DFT results

Q: What does r2SCAN+SOC give for VIr₈(100) (space group I4/mmm) (8.1 Å film)?
A: The N(E) within ~0.2 eV of E_F is 0.985 states/eV per atom.

Q: What does vdW-DF2 give for the point defect Fe(Mn) in orthorhombic cesium permanganate (space group Pnma) (1 in 4)?
A: The total magnetic moment per cell is 1 Bohr magnetons and the maximum site-projected spin moment is 0.581 Bohr magnetons.

Task: estimate the r2SCAN+SOC result for face-centered cubic ruthenium(110) (16.0 Å film).
Answer: N(E) within ~0.2 eV of E_F 1.100 states/eV per atom

Task: estimate the HSE06 hybrid DFT result for Ir₂Rh(001) (space group Immm) (12.1 Å film).
Answer: E_vac − E_F 4.7 eV

Task: estimate the rVV10 result for the neutral point defect V(Ta) in TaPt₂SSe₅ (space group Cm) (36-atom cell).
Answer: N(E) within ~0.4 eV of E_F 0.263 states/eV per atom

Task: estimate the rev-vdW-DF2 result for Al₂S₂Te (space group C2/m).
Answer: formation energy per atom -0.9 eV/atom

Task: estimate the DFT (PBEsol) result for Cs₂TeI₄ (space group I4/mmm) (remark: without LO-TO splitting).
Answer: highest phonon wavenumber at q = 0 (without LO–TO splitting) 134 cm^-1

Task: estimate the r2SCAN meta-GGA result for the point defect Gd(Hf) in hafnium disilicide (space group C2/c) (1 in 10).
Answer: N(E) within ~0.4 eV of E_F 0.213 states/eV per atom, spin polarization near the Fermi level -1.81 %, total magnetic moment per cell 7.024 Bohr magnetons and maximum site-projected spin moment 7.065 Bohr magnetons

Task: estimate the DD-PBE0 result for the neutral point defect V(S) (site 2 of 3) in zirconium disulfide (space group C2/m) (36-atom cell) (remark: doubtful: the run may have ended in a false, metastable or unconverged electronic or spin state).
Answer: computed largest eigenvalue gap in the neighborhood of the Fermi level 1.297 eV, total magnetic moment per cell 0.000 Bohr magnetons and maximum site-projected spin moment 0.196 Bohr magnetons
When undoped ZrS2 (1T, P-3m1) is measured, the band gap is 1.7 eV.

Q: What does rev-vdW-DF2 give for ordered GaSe₀.₁₂₅S₀.₈₇₅ (space group Cm)?
A: The hole effective mass (harmonic mean over directions) is 0.362 m0 and the excess enthalpy over a mechanical mixture of P6̄m2 GaSe and P6̄m2 GaS is 3.775 meV/atom.

Q: What does HSE06 hybrid DFT give for the point defect As(Ge) (9-fold site) in LaNi₆Ge₄ (space group P6̄m2) (1 in 12)?
A: The N(E) within ~0.4 eV of E_F is 0.446 states/eV per atom.

Q: What does DFT (PBEsol) give for YAlSi2 (space group P-3m1)?
A: The cell volume per atom is 19 A^3/atom.

Q: What does MGGAC give for SrNiSi₃(100) (space group I4mm) (10.4 Å film)?
A: The E_vac − E_F is 3.7 eV.

Q: What does AM05 give for CuAl₁₁ (space group C2/m)?
A: The N(E) within ~0.4 eV of E_F is 0.385 states/eV per atom.

Task: estimate the DFT (PBEsol) result for Cd2Hg3STe4 (space group Cm).
Answer: computed band-gap energy 0.0 eV

Q: What does HSE06 hybrid DFT give for AuCuSi (space group F4̄3m)?
A: The computed band-gap energy is 0.0 eV.

Task: estimate the r2SCAN meta-GGA result for TaW₃B₄ (space group Cm).
Answer: formation energy per atom -0.5 eV/atom

Q: What does r2SCAN meta-GGA give for heazlewoodite (nickel subsulfide)?
A: The lattice parameter a is 5.674 angstrom, the c-axis lattice parameter is 7.057 angstrom, the volumetric mass density is 6.081 g cm⁻³, the mean nearest-neighbor separation is 2.235 angstrom and the minimum nearest-neighbour distance is 2.235 angstrom.
In the lab, Ni3S2 (R32) shows a = 5.73, c = 7.125 Å (heazlewoodite) and a density of 5.867 g/cm³ (heazlewoodite, at STP).

Task: estimate the OFR2 result for the neutral point defect V(Te) (site 1 of 2) in ScSb₃Se₄Te₂ (space group P1) (30-atom cell, from the pure elements) (remark: doubtful: it includes the strain energy of another functional's geometry).
Answer: defect formation energy 1.4 eV

Task: estimate the DFT (PBEsol) result for the (110) surface of TiFe2Ga (space group Fm-3m) (4.1 Å film) (remark: doubtful).
Answer: E_surf 2.3 J/m^2

Task: estimate the HISS result for KLiO(110) (space group Cmce) (12.8 Å film) (remark: doubtful: it includes the strain energy of another functional's geometry).
Answer: E_surf 0.5 J/m^2

Task: estimate the r2SCAN meta-GGA result for a thin film exposing the (110) face of ScPtSn (about 9 Å thick, with Au for the outermost Pt).
Answer: N(E) within ~0.2 eV of E_F 0.839 states/eV per atom

Q: What does SOGGA11 give for the point defect Co(Ru) in NbRuNiAl (space group I4̄m2) (1 in 8)?
A: The N(E) within ~0.4 eV of E_F is 0.725 states/eV per atom, the total magnetic moment per cell is 0.005 Bohr magnetons and the maximum site-projected spin moment is 0.003 Bohr magnetons.

Q: What does DFT (PBEsol) give for a thin film exposing the (001) face of Ca₃Ni₄In₄ (about 8 Å thick (on the ordered crystal's own axes), with Tl for the outermost In)?
A: The E_vac − E_F is 4.1 eV.